Computed values

In experiments on unstrained MgCl2 (R-3m), the band gap is 9.2 eV.
Task: estimate the HSE06@PBE result for alpha-anhydrous magnesium chloride in #166 (+3% (0001) biaxial strain, out-of-plane dimension fixed).
Answer: calculated band gap 6.58 eV

Q: What does rev-vdW-DF2 give for Si4C3Ge in #156?
A: The unit-cell edge length a is 3.044 angstrom, the unit-cell edge length c is 13.35 angstrom, the mass per unit volume is 3.426 g cm⁻³, the average nearest-neighbor distance is 1.956 angstrom, the minimum first-shell distance around Si is 1.873 angstrom and the maximum distance from Si to its first-shell neighbors is 1.901 angstrom.

Q: What does PET-OMat-S (machine-learned potential) give for ordered Ga0.5Al0.5Sb in #115 (under uniaxial strain of +1% in the [110] direction)?
A: The atomic volume is 30.3 A^3/atom.

Task: estimate the DFT-PBEsol result for Li2TaNbS6 in R-3 (-0.5% uniaxial strain along [0001]).
Answer: unit-cell edge length a 6.228 angstrom, unit-cell edge length c 16.44 angstrom, mass per unit volume 4.331 g cm⁻³, average nearest-neighbor distance 2.428 angstrom, minimum first-shell distance around Li 2.478 angstrom and maximum distance from Li to its first-shell neighbors 2.638 angstrom

Q: What does DFT (LDA) give for half-Heusler LiAuSb (under uniaxial strain of +3% in the [110] direction)?
A: The D(E_F) is 0.400 states/eV per atom, the average v_F is 8.207 10⁵ m/s, the strain energy is 1.974 meV atom⁻¹ and the uniaxial tensile stress (negative in compression) is 1.167 GPa.

Experimentally, SnO2 (P42/mnm) has a band gap of 3.6 eV (n-type).
Q: What does HSE06@PBE give for tetragonal rutile tin(IV) oxide (-1% isotropic strain within the (001) plane)?
A: The calculated smallest valence-to-conduction band gap at the same k-point is 2.448 eV.

Q: What does DFT-r2SCAN give for MgHgZnO3 in #156 (remark: without LO-TO splitting)?
A: The ω_max(Γ) is 598 cm⁻¹.

Task: estimate the PW91 result for PdCd3 in #221 (under uniaxial strain of -1.5% in the [001] direction).
Answer: DOS within ~0.2 eV of E_F 0.315 states/eV per atom, average v_F 11.74 10⁵ m/s, strain energy 0.597 meV atom⁻¹ and uniaxial tensile stress (negative in compression) -0.567 GPa

Q: What does SevenNet-0 (machine-learned potential) give for Ge3Pb5O8 in #44 (remark: doubtful: it relaxed to a cell whose proportions differ from the given one's by over 8%)?
A: The atomic volume is 20.8 A^3/atom.

Q: What does DFT-r2SCAN give for CrMnPBi in P3m1?
A: The DOS within ~0.2 eV of E_F is 0.656 states/eV per atom, the average v_F is 3.494 10⁵ m/s, the spin polarisation near the Fermi level is -25.60 % and the maximum atom-resolved spin moment is 3.090 μB.

As measured, Se (P3221) has a volume of 27.10 Å³/atom (diffraction).
Task: estimate the vdW-DF-cx result for t-elemental selenium.
Answer: atomic volume 24.2 A^3/atom

Measurements on unstrained AlRu (Pm-3m) find a shear modulus of 106 GPa (polycrystal, experimental column of Table 8), a Young's modulus of 267 GPa and a Poisson's ratio of 0.28 (polycrystal, experimental column of Table 8).
Task: estimate the PET-OMat-S (machine-learned potential) result for B2 AlRu (cell parameters taken from TiRu).
Answer: G_VRH 75.49 GPa, isotropic Young's modulus in the Voigt–Reuss–Hill (VRH) scheme 192.5 GPa, C11 214.8 GPa, C12 106.4 GPa, C44 94.29 GPa and Poisson's ratio (Voigt–Reuss–Hill average) 0.275

Task: estimate the DFT-PBEsol result for Ruddlesden–Popper SRO327 in #139 (under uniaxial strain of -2.4% in the [001] direction).
Answer: total magnetic moment per atom 0.32 Bohr magnetons per atom

Task: estimate the SevenNet-l3i5+D3(BJ) (machine-learned potential) result for BaSrLaRuO6 in #146 (-3% isotropic strain within the (0001) plane).
Answer: atomic volume 15.4 A^3/atom

Task: estimate the GW (G0W0 from PBE) result for Hf2PtNiGe2 in #115 (+2% (001) biaxial strain, out-of-plane dimension fixed).
Answer: calculated smallest valence-to-conduction band gap at the same k-point 1.065 eV

Task: estimate the PET-OMat-S (machine-learned potential) result for LiPSe2 in #9.
Answer: G_VRH 14.97 GPa, isotropic Young's modulus in the Voigt–Reuss–Hill (VRH) scheme 34.79 GPa, Poisson's ratio (Voigt–Reuss–Hill average) 0.162, polycrystalline longitudinal sound velocity 3.166 km s⁻¹, transverse sound velocity v_t of the polycrystalline aggregate 2.011 km s⁻¹ and Debye temperature from elastic constants 235.1 K

Task: estimate the EAM (force field) result for FePtPdNi in Pmmm.
Answer: G_VRH 52.17 GPa, isotropic Young's modulus in the Voigt–Reuss–Hill (VRH) scheme 143.6 GPa, Poisson's ratio (Voigt–Reuss–Hill average) 0.377, polycrystalline longitudinal sound velocity 4.431 km s⁻¹, transverse sound velocity v_t of the polycrystalline aggregate 1.972 km s⁻¹ and Debye temperature from elastic constants 282.7 K

Q: What does DFT-PBE give for Cr5Te8 in P-3m1 (at 0.5 GPa)?
A: The relative change in volume ΔV/V_0 is -1.344 %.

Task: estimate the rev-vdW-DF2 result for a sheet of GeSb2Se4 (+0.75% biaxial strain in its plane) (remark: doubtful).
Answer: E_vac − E_CBM 5.85 eV

Task: estimate the DFT-PBEsol result for MnFeCo3Ni3 in #166 (-0.75% isotropic strain within the (0001) plane).
Answer: unit-cell edge length a 4.890 angstrom, unit-cell edge length c 12.22 angstrom, mass per unit volume 9.126 g cm⁻³, average nearest-neighbor distance 2.445 angstrom, minimum first-shell distance around Co 2.445 angstrom and maximum distance from Co to its first-shell neighbors 2.478 angstrom

Task: estimate the WC result for Pb6SiC5 in #8.
Answer: DOS within ~0.4 eV of E_F 0.321 states/eV per atom

Task: estimate the PET-OMat-S (machine-learned potential) result for ordered K2Se0.25S0.75 in #221.
Answer: B_0 17 GPa

Q: What does DFT-PBEsol give for Ti3Nb2Al3 in P63/mcm (-1.5% biaxial strain in the (10-10) plane)?
A: The unit-cell edge length c is 5.088 angstrom, the mass per unit volume is 5.100 g cm⁻³, the average nearest-neighbor distance is 2.633 angstrom, the minimum first-shell distance around Ti is 2.651 angstrom, the maximum distance from Ti to its first-shell neighbors is 3.340 angstrom and the out-of-plane strain normal to (10-10) is 1.593 %.

Task: estimate the DFT-PBEsol result for Cd3Zn3P4 in P-42m (remark: doubtful: it includes the strain energy of another functional's geometry).
Answer: formation energy per atom 0.10 eV atom⁻¹

Q: What does PET-OMAD-S+D3(BJ) (machine-learned potential) give for PbCdSSe in #187 (remark: without LO-TO splitting)?
A: The ω_max(Γ) is 239 cm⁻¹.

Q: What does PBE+D3(BJ) give for Ta2Mo2O11 in R-3m (+1.5% uniaxial strain along [11-20])?
A: The electron effective mass is 0.71 m_e.

Task: estimate the LAK result for YNiGe3 in #65 (cell parameters taken from YNiSi3) (remark: doubtful).
Answer: DOS within ~0.2 eV of E_F 0.229 states/eV per atom

Task: estimate the PET-MAD-S 1.6 (machine-learned potential) result for BiNb2Ge2Sb in #99.
Answer: C44 91.54 GPa, Poisson's ratio (Voigt–Reuss–Hill average) 0.209, polycrystalline longitudinal sound velocity 4.816 km s⁻¹, transverse sound velocity v_t of the polycrystalline aggregate 2.920 km s⁻¹ and Debye temperature from elastic constants 355.3 K

Task: estimate the DFT-r2SCAN result for Ba3CrN3 in P63/m (at 5 GPa).
Answer: calculated band gap 0.00 eV

Task: estimate the DFT-r2SCAN result for Fe2S2O9 in #43.
Answer: calculated gap between occupied and unoccupied bands at the sampled k-points (may overestimate the band gap, reported as 0 below 0.1 eV) 0.00 eV

Q: What does HSE06@PBE give for a freestanding sheet of molybdic anhydride (biaxial in-plane strain ε = +2%)?
A: The calculated band gap is 3.79 eV.

Q: What does SevenNet-0 (machine-learned potential) give for La2PbSnO6 in R-3?
A: The softest optical mode frequency at q = 0 (negative if unstable) is 73.78 cm⁻¹.